According to r2SCAN+rVV10, Ti2CTe2 (P-3m1, no. 164) has a formation energy of -0.77 eV/atom.
At the r2SCAN+rVV10 level, NiP (Pbca, no. 61) shows a density of 6.01 g/cm³, an energy above competing phases of 19 meV/atom, a cohesive energy of 4.71 eV/atom and a states at Fermi level of 0.28 per eV per atom.
At the r2SCAN+rVV10, averaged at 300 K level, K2NiPt2Te4 (Fmmm) shows a mean hole mass of 0.63 mₑ.
According to r2SCAN+rVV10, ZnCl2 (R3, no. 146) has a static dielectric constant of 4.4.
At the an independent-particle absorption spectrum (r2SCAN+rVV10, shifted to HSE06's gap) level, K3BAs2 (C2/c, no. 15) shows an electronic permittivity by independent particles of 4.96, a spread of the onset of absorption between polarisations of 0.38 eV and a calculated height of the onset of absorption above the band gap of 0.52 eV.
According to r2SCAN, cubic SnCsI3 has a volume of 48.1 Å³/atom. As measured, SnCsI3 (Pnma) has a volume of 43.59 Å³/atom (300 K, diffraction).
According to r2SCAN+rVV10, HfK2Se3 (C2/m, no. 12) has a density of 4.91 g/cm³, an energy above competing phases of -56 meV/atom and a cohesive energy of 4.34 eV/atom.
At the r2SCAN+rVV10 level, LaAgGeS4 (Ama2) shows a formation energy of -1.15 eV/atom.
According to PBEsol, Al2Pd2Ba (P4/nmm, no. 129) has a net magnetic moment of 0.00 μB/atom.
At the r2SCAN level, Sn3Cd3La2O12 (P-1, no. 2) (remark: or more) shows a hole mass in the heaviest direction of 50 mₑ.
At the r2SCAN level, RhBa (R-3m, no. 166) shows a largest atomic moment of 0.50 μB, a magnetisation of 0.11 T, a size of the spin polarisation at Fermi level of 63 % and a lead of parallel spins over the best other order of 25 meV per magnetic atom.
At the r2SCAN level, GaIrScLi (F-43m, no. 216) shows a density of 8.52 g/cm³, an energy above competing phases of 52 meV/atom, a cohesive energy of 4.60 eV/atom and a states at Fermi level of 0.64 per eV per atom.
At the HSE06 level, TlCs3F6 (Fm-3m, no. 225) shows a calculated least direct gap of 6.06 eV.
According to r2SCAN+rVV10, Li2RhSb (F-43m) has a net magnetic moment of 0.00 μB/atom.
According to r2SCAN+rVV10, BeKBO3 (Cc, no. 9) has a density of 2.22 g/cm³, an energy above competing phases of 88 meV/atom and a cohesive energy of 5.86 eV/atom.
According to r2SCAN+U+rVV10, VSnCs2Br6 (Fm-3m, no. 225) has a density of 4.46 g/cm³.
According to r2SCAN+rVV10, for the best-conducting or the mean polarisation, PtTeI (P42/mmc) has an energy of the lowest plasmon for the best-conducting or the mean polarisation of 18.12 eV.
At the HSE06 level, InBiF6 (R-3, no. 148) shows a calculated least direct gap of 6.16 eV.
According to r2SCAN+rVV10, AlB3O6 (Iba2, no. 45) has a net magnetic moment of 0.00 μB/atom.
At the r2SCAN+rVV10 level, Cd4KAs3 (P4/mmm, no. 123) shows a volume of 25.9 Å³/atom. As measured, Cd4KAs3 (R-3m) has a volume of 25.91 Å³/atom (200 K, diffraction).
At the HSE06 level, LiBaCl3 (P4/mbm) shows a calculated least direct gap of 5.73 eV and a density of 3.48 g/cm³.
At the r2SCAN, from the optical spectrum level, BaSrTl6 (P4/mmm) shows a plasma energy of the free electrons of 6.24 eV.
At the r2SCAN+rVV10 level, BiSeCl (Pnma, no. 62) (remark: without LO-TO splitting) shows a highest zone-center phonon frequency of 231 cm-1.
At the r2SCAN+U level, FeLi2O3 (C2/m, no. 12) shows a formation energy of -1.82 eV/atom.
At the r2SCAN+rVV10 level, β-TeO3 (remark: without LO-TO splitting) shows a highest zone-center phonon frequency of 849 cm-1.
At the strained cells' levels (r2SCAN, without spin-orbit coupling) level, zincblende CdS shows an electrons' deformation potential of 3.9 eV.
According to r2SCAN+rVV10, SnGe2Te3 (P3m1, no. 156) has a net magnetic moment of 0.00 μB/atom.
According to r2SCAN+rVV10, In3Pd2 (P-3m1, no. 164) has a volume of 19.7 Å³/atom.
According to HSE06, BaTiAs2O8 (C2/m, no. 12) has a calculated band gap of 4.35 eV.
According to PBEsol, RaLiCl3 (R-3c, no. 167) (remark: without LO-TO splitting) has a highest zone-center phonon frequency of 326 cm-1.
According to r2SCAN+D4, AuSeCl (P21/c) has a formation energy of -0.30 eV/atom.
According to isotropic Eliashberg theory in r2SCAN, Ac2RuZn (Amm2) has a superconducting temperature by isotropic Eliashberg theory in r2SCAN of 3.5 K.